DFT results

Fe4Ru (space group Fmmm) by DFT-PBEsol => atomic volume 11.7 A^3/atom
Ta2LiKO6 (space group R3), +2% uniaxial strain parallel to [0001] by SevenNet-l3i5 (machine-learned potential) (remark: doubtful) => atomic volume 13.0 A^3/atom
Mg2SSe (space group R-3m) by PET-OMat-S (machine-learned potential) => atomic volume 19.3 A^3/atom
MgCdTe2 (space group P3m1), +1.5% biaxial strain in the (0001) plane by DFT-PBEsol => atomic volume 34.4 A^3/atom
GeSiO4 (space group P2/m) by rigid-ion Morse (force field) => atomic volume 8.9 A^3/atom
4H-SnSe2 by PBE+D3(BJ) => atomic volume 25.6 A^3/atom [measured: SnSe2 (P-3m1): volume 25.74 Å³/atom (diffraction)]
Al3Ga2P5 (space group I-4m2), at a pressure of 4.5 GPa by PET-MAD-S 1.6 (machine-learned potential) => atomic volume 19.4 A^3/atom
SnGe2Si3N8 (space group C2) by DFT-PBEsol => atomic volume 11.0 A^3/atom
VInSrO4 (space group I4mm), at a pressure of 5 GPa by DFT (r2SCAN) => atomic volume 12.6 A^3/atom
Co4GeSi3 (space group R3), ε_biax = -2% in the (10-10) plane by PET-MAD-S 1.6 (machine-learned potential) => atomic volume 10.6 A^3/atom
Ga8Zr (space group I4/mmm) by DFT-PBE => atomic volume 18.3 A^3/atom
LuAuCl4 (space group C2/m) by PBE+D3(BJ) => atomic volume 27.1 A^3/atom
Pt3PdGe2Si2 (space group Pm) by MACE-MPA-0 (machine-learned potential) => atomic volume 15.9 A^3/atom
rocksalt GaN, -0.8% uniaxial strain parallel to [111] by DFT (r2SCAN) => atomic volume 9.4 A^3/atom [measured: unstrained GaN (P63mc): volume 11.52 Å³/atom (diffraction)]
CdI2-type HfS2, +2% uniaxial strain parallel to [1-100] by MACE-MPA-0+D3(BJ) (machine-learned potential) => atomic volume 21.8 A^3/atom
MoSiC2 (space group P63mc) by MACE-MPA-0 (machine-learned potential) => atomic volume 11.6 A^3/atom